r²SCAN predicts that KBa2Nb3O10 (Amm2) has a formation energy per atom of -3.0 eV atom⁻¹.
r²SCAN predicts that LuUIr2 (Fm-3m) has a net spin moment of 0.6 μB per atom.
PBE predicts that PbI2 (Pa-3) has a volumetric mass density of 5.91 g cm⁻³, an energy above the lowest-energy combination of other phases of 63 meV/atom and an atomization energy per atom of 2.47 eV atom⁻¹. Experiment gives PbI2 (P-3m1) a cohesive energy of 2.02 eV per atom (heats of formation). Experiment gives PbI2 (hexagonal, layered, P-3m1) a density of 6.2 g/cm³.
r²SCAN+rVV10 gives Bi2Se3 (P6_3cm) a net spin moment of 0.0 μB per atom.
r²SCAN predicts that Sc2Ir5Si2B (P4/mbm) has a formation energy per atom of -0.7 eV atom⁻¹.
r²SCAN+U gives Ca2UMoO6 (P2_1/c) a volume per atom of 13 Å3/atom.
r²SCAN+U predicts that Na3Ni4(BO3)4 (R3) has a bulk modulus B of 54 GPa.
r²SCAN predicts that CsLiCd3O4 (Pm) (non-spin-polarized) has a volume per atom of 17 Å3/atom.
r²SCAN gives PdF2 (Pbca) a volume per atom of 14 Å3/atom. As measured, PdF2 (P42/mnm) has a volume of 13.87 Å³/atom (diffraction).
r²SCAN predicts that MnVN2 (C2/m) has a net spin moment of 0.0 μB per atom.
r²SCAN+U fit to orders gives Ac2NiO4 (I4/mmm) (transition: Néel) a θCW (fit to energies of magnetic configurations) of -518 K, a width of the magnon spectrum from mapping the energies of magnetic orders onto a spin model of 114 meV and a magnon velocity vm by energy-mapping analysis of 47.9 km s⁻¹.
r²SCAN+rVV10 predicts that NaSbO2(OH)2 (Fdd2) has a net spin moment of 0.0 μB per atom.
vdW-DF-cx gives SrCa2Se2S (I4mm) a net spin moment of 0.0 μB per atom.
r²SCAN predicts that Al2SiO2N2 (Pm) has a formation energy per atom of -2.2 eV atom⁻¹.
HSE06 predicts that BaSbSe2F (P-1) has a calculated direct band gap of 2.11 eV.
r²SCAN gives ScTiPt (Pnma) a bulk modulus B of 133 GPa.
PBE predicts that CsGaCl4 (I4_1/amd) has a formation energy per atom of -1.6 eV atom⁻¹.
HSE06 predicts that Cs2InBi (I4_1cd) has a calculated VBM–CBM gap of 0.8 eV.
r²SCAN+rVV10 gives BaYCuSe3 (Cmcm) a volume per atom of 25 Å3/atom.
r²SCAN+D4 gives Si2H5Cl3 (P2_1) a volume per atom of 19 Å3/atom.
r²SCAN predicts that CsGaSnTe4 (I222) has a formation energy per atom of -0.6 eV atom⁻¹.
r²SCAN gives LaNiSn2 (Cmcm) a shear modulus G of 39 GPa and a tensile modulus of 101 GPa.
r²SCAN gives RhBiSb (P2_1/c) a bulk modulus B of 102 GPa.
DD-RSH-CAM with spin-orbit coupling predicts that CsSrH3 (Pm-3m) has a calculated DD-RSH-CAM minimum direct gap minus fundamental gap of 0.00 eV.
DD-r²SCANH with spin-orbit coupling gives anti-K2NiF4-type Ca4Bi2O a DD-r2SCANH minimum direct gap minus fundamental gap of 0.33 eV.
r²SCAN gives KGdCu2As2 (P-3m1) a net spin moment of 1.2 μB per atom.
r²SCAN gives YMgBC2 (C2/m) (non-spin-polarized) a calculated direct band gap of 1.20 eV.
r²SCAN predicts that Y2Ir5B4 (P4/mmm) has a formation energy per atom of -0.6 eV atom⁻¹.
r²SCAN+D4 predicts that PCl4 (Cm) has a net spin moment of 0.0 μB per atom.
r²SCAN gives LiLuGe (P-62m) a volume per atom of 19 Å3/atom.
LDA gives Zn(OH)F (P3m1) (compare: structure) a band gap calculated within the local density approximation of 2.79 eV. Measurements on Zn(OH)F (Pna21) find an optical gap of 3.25 eV (298 K, indirect transition assumed, UV-Vis Tauc plot).
r²SCAN+rVV10 gives BaRh2P2 (I4/mmm) a formation energy per atom of -1.1 eV atom⁻¹.